Q: What does non-SCC DFTB (tight binding) give for diamond (C) (uniaxially strained by -3% along [001])?
A: The calculated bandgap is 7.02 eV.
In experiments on unstrained C (diamond, Fd-3m), the band gap is 5.5 eV.

Task: estimate the MACE-MPA-0 (machine-learned potential) result for RbSrLaTeO6 (F-43m) (remark: without LO-TO splitting).
Answer: highest phonon wavenumber at q = 0 (without LO–TO splitting) 712 cm-1

Task: estimate the GGA-PBEsol result for TaTiW2 (Pmmm).
Answer: DOS within ~0.2 eV of E_F 1.218 states/eV per atom, mean Fermi speed 4.526 10⁵ m/s, Hill shear modulus 70.48 GPa, E_VRH 192.8 GPa, Poisson's ratio (Voigt–Reuss–Hill average) 0.368 and longitudinal wave velocity of the polycrystalline aggregate 4.684 km s⁻¹

Task: estimate the r²SCAN result for TiWO5 (Pmc21) (remark: doubtful).
Answer: directionally averaged hole effective mass (harmonic mean) 3.969 m_0

Q: What does AM05 give for NiCuZn2 (Pmmm)?
A: The bulk modulus is 151 GPa.

Q: What does SevenNet-0 (machine-learned potential) give for PtPdGeSi (Pmn21) (uniaxially strained by -1% along [001])?
A: The cell volume per atom is 16.0 Å3/atom.

Q: What does GGA-PBEsol give for Ca3BPO3 (P63/mmc)?
A: The cell volume per atom is 16.1 Å3/atom.

Q: What does HSE give for CdI2-type NiO2 ((0001) biaxial strain, ε = +1.5%)?
A: The calculated direct band gap is 2.367 eV.

Q: What does PET-OMAD-S (machine-learned potential) give for a freestanding sheet of MoSeTe (uniaxially strained in-plane by +2.4%, normal to a shortest lattice vector)?
A: The energy difference ΔE with respect to the unstrained lattice is 5.140 meV per atom and the uniaxial stress as force per unit width (positive for tension) is 2.050 N/m.

Task: estimate the HSE result for In2Ga3AlAs6 (Cm) ((001) biaxial strain, ε = +1%).
Answer: calculated bandgap 0.92 eV

Task: estimate the optB88-vdW result for Pd3Nb2S8 (Pbam).
Answer: CBM effective mass 0.60 m_0

Task: estimate the GGA-PBE result for HfGa2 (P6/mmm).
Answer: calculated bandgap 0.00 eV